First-principles data

We ran PBE on BaPbSn<sub>2</sub>O<sub>6</sub> [Amm2] ((001) biaxial strain, ε = +3%) and found that its lattice parameter a is 8.571 Å, its lattice parameter b is 6.062 Å, its unit-cell edge length c is 5.820 Å, its theoretical density is 7.446 g/cm^3, its avg. NN distance r<sub>NN</sub> is 2.210 Å and its smallest first-neighbour distance of barium is 2.908 Å. We ran PBEsol on matlockite PbFCl and found that its lowest zone-center optical phonon frequency (negative if imaginary) is 44.95 cm-1, its average electronic part of the relative permittivity is 4.802, its zero-frequency electronic refractive index (directional average) is 2.191 and its birefringence (n<sub>e</sub> − n<sub>o</sub>) is -0.136. Experiment gives it a refractive index of 2.1 (matlockite, at 589 nm). When AgSbTi<sub>2</sub>O<sub>6</sub> [R3] ((0001) biaxial strain, ε = -2.25%) is calculated with PBE, the V/N is 13.4 Å³ per atom. When Cd<sub>6</sub>HgTe<sub>7</sub> [R3m] (+1.5% [0001] uniaxial strain) is calculated with PET-OMat-S (machine-learned potential), the strain energy is 1.275 meV per atom and the uniaxial stress (tension positive) is 0.737 GPa. We ran WC on AlB2-type vanadium diboride (+0.8% [1-100] uniaxial strain) and found that its electronic DOS in a window of about ±0.2 eV centered on the Fermi energy is 0.411 states/eV per atom and its Fermi-surface average of v<sub>F</sub> is 4.833 10⁵ m/s. We ran BLYP on TaNbMo<sub>2</sub> [C2/m] and found that its electronic DOS in a window of about ±0.2 eV centered on the Fermi energy is 0.649 states/eV per atom and its Fermi-surface average of v<sub>F</sub> is 6.999 10⁵ m/s. We ran HSE06@PBE on MgZnO<sub>2</sub> [P-4m2] ((001) biaxial strain, ε = -1.2%) and found that its theoretical electronic band gap is 3.61 eV. Experiment gives MgZnO2 (alloy, P63mc) a band gap of 4.5 eV (film). When WSTe [P-6m2] is calculated with r²SCAN+D3(BJ) (remark: doubtful: the gap is so narrow that the bands may be crossed or inverted), the theoretical min. direct gap is 0.109 eV.